Within DFT-PBEsol, GeO₈Si₃ (P3) (at 3 GPa) is found to have a direction-averaged hole mass mh (harmonic mean) of 1.869 m_e.

Within MACE-MPA-0+D3(BJ) (machine-learned potential), BaAl2TiO6 (P4/mmm) is found to have a cell volume per atom of 10.4 Å³/atom.

TaRu (P4/mmm) (-1% biaxial strain in the (001) plane) was studied in DFT-PBE, where its calculated band-gap energy equals 0.00 eV.

potassium iodide (KI) (Fm-3m) (at 3 GPa) was studied in DFT (r2SCAN), where its direction-averaged hole mass mh (harmonic mean) equals 0.874 m_e and its melting temperature Tm equals 1293 K. As measured, KI (Fm-3m) at ambient pressure has a melting point of 678 °C, or 951 K.

CdSe₄Zn₃ (P3m1) was studied in DFT-PBEsol, where its bulk modulus equals 61 GPa.

Within GW (G₀W₀@PBE), rock-salt lead(II) telluride (Fm-3m) is found to have a calculated direct band gap of 0.922 eV. In experiments on it, the smallest direct gap is 0.32 eV (rocksalt, 300 K, direct).

Within optB86b-vdW, LaYAl2O6 (I-42m) (remark: doubtful) is found to have a direction-averaged hole mass mh (harmonic mean) of 1.101 m_e.

CaCdO₂ (P-4m2) was studied in PET-OMat-S (machine-learned potential), where its elastic stiffness coefficient c44 equals 29.47 GPa, its Poisson's ratio (Voigt–Reuss–Hill average) equals 0.390, its polycrystalline P-wave velocity equals 4.962 km s⁻¹, its transverse elastic wave velocity in the polycrystal equals 2.109 km s⁻¹ and its θD from the mean sound velocity equals 273.4 K.

CoRh (P-6m2) was studied in rVV10, where its heat of formation equals 0.06 eV atom⁻¹.

Within PET-MAD-S 1.6+D3(BJ) (machine-learned potential), As₃In₄Sb (P-43m) is found to have a bulk modulus of 54 GPa.

Within GW (G₀W₀@PBE), SrAl2TiO6 (P4/mmm) is found to have a calculated direct band gap of 1.688 eV.

NbO₅Ta (P2₁/m) was studied in DFT (r2SCAN) (remark: doubtful: it includes the strain energy of another functional's geometry), where its heat of formation equals -3.02 eV atom⁻¹.

Within PBE+U, K₂MnO₇V₂ (P-42₁m) is found to have a calculated Eg sampled on the k-grid (possibly larger than the full-zone gap, set to 0 when less than 0.1 eV) of 2.42 eV.

Within WC, AlGa₂LuO₆ (R3) is found to have a direction-averaged hole mass mh (harmonic mean) of 1.940 m_e.

NaLiB2O4 (I-4) (at 4.5 GPa) was studied in DFT-PBE (remark: doubtful), where its direction-averaged hole mass mh (harmonic mean) equals 3.284 m_e.

Within EAM (force field), Al₁₀CuTa (R-3) (-2% uniaxial strain along [0001]) (remark: doubtful: it relaxed to a cell whose proportions differ from the given one's by over 8%) is found to have a strain-induced change in total energy of 1.969 meV per atom and a uniaxial stress (tension positive) of -1.938 GPa.

Within WC, HfSn (R-3m) is found to have a cell volume per atom of 21.9 Å³/atom. Experimentally, HfSn (P213) has a volume of 21.88 Å³/atom (diffraction).

Se₂Te₄Ti₃ (P3m1) was studied in PBE+D3(BJ), where its heat of formation equals -0.84 eV atom⁻¹.

Within DFT-PBE, AlInN2 (Cm) is found to have an electron effective mass of 0.16 m_e.

Within DFT (r2SCAN), SnSe2 (I-42d) (remark: doubtful) is found to have an electron effective mass of 0.30 m_e. Experiment gives SnSe2 (trigonal, P-3m1) an electron mass of 0.4 m_e.

Within DFT (LDA), B₂CrW (Amm2) (+2.4% biaxial strain in the (100) plane) is found to have a density of states within about 0.2 eV of the Fermi energy of 0.659 states/eV per atom, a mean magnitude of the group velocity on the Fermi surface of 3.809 10⁵ m/s, a strain-induced change in total energy of 21.37 meV per atom and an avg. in-plane stress (+ = tension) of 14.90 GPa.

Within DFT (r2SCAN), CGeSi₂ (R3m) is found to have a heat of formation of 0.38 eV atom⁻¹.

Within PET-OMAD-S (machine-learned potential), a two-dimensional (2D) nanosheet of gallium monosulfide (GaS) is found to have a lowest Γ-point phonon frequency excluding acoustic modes (imaginary reported as negative) of 66.02 cm-1.

Within DFT (LDA), AlN₂Sc (R-3m) (remark: without LO-TO splitting) is found to have a highest-frequency Γ mode without LO–TO splitting of 699 cm-1.

hexagonal tungsten monocarbide (+1.2% shear strain between [1-100] and [11-20]) was studied in SevenNet-0 (machine-learned potential) (remark: without LO-TO splitting), where its highest-frequency Γ mode without LO–TO splitting equals 468 cm-1.

Lu₄MgPd₂Zn (R-3m) (+1.2% biaxial strain in the (0001) plane) was studied in DFT-PBE, where its calculated band-gap energy equals 0.00 eV.

BGaP₂ (P-4m2) (at 1.5 GPa) was studied in DFT-PBE, where its cell volume per atom equals 15.7 Å³/atom.

3C-gallium(III) phosphide was studied in DFT-PBE, where its static εr equals 12.9. Experiment gives it a static permittivity of 11.1 (cubic).

Within GFN1-xTB (tight binding), NbS₂Se₂W (P3m1) (remark: doubtful: it relaxed to a cell whose proportions differ from the given one's by over 8%) is found to have a lowest Γ-point phonon frequency excluding acoustic modes (imaginary reported as negative) of 11.87 cm-1.

Within DFT (LDA), AlCu (P-6m2) (-1% uniaxial strain along [1-100]) (remark: doubtful) is found to have a uniaxial stress (tension positive) of -1.585 GPa.

Within GW (G₀W₀@PBE), tetragonal BaTiO3 (P4mm) is found to have a calculated direct band gap of 3.872 eV. Experiment gives it a smallest direct gap of 3.05 eV (tetragonal, single crystal, 298 K, from k^2 extrapolation, optical absorption edge).

wurtzite boron nitride (+1% uniaxial strain along [0001]) was studied in PBE+D3(BJ) (remark: without LO-TO splitting), where its highest-frequency Γ mode without LO–TO splitting equals 1114 cm-1. In experiments on unstrained BN (hexagonal, AA' stacking, P63/mmc), the highest zone-centre phonon is 1367 cm⁻¹ (infrared spectroscopy).